Calculated properties

compound & symmetry & functional & calculated VBM–CBM gap [eV] & experimental value \\
\hline
EuKPSe$_4$ & P2$_1$/m, #11 & DFT (LDA) & 0.0 & band gap 1.88 eV \\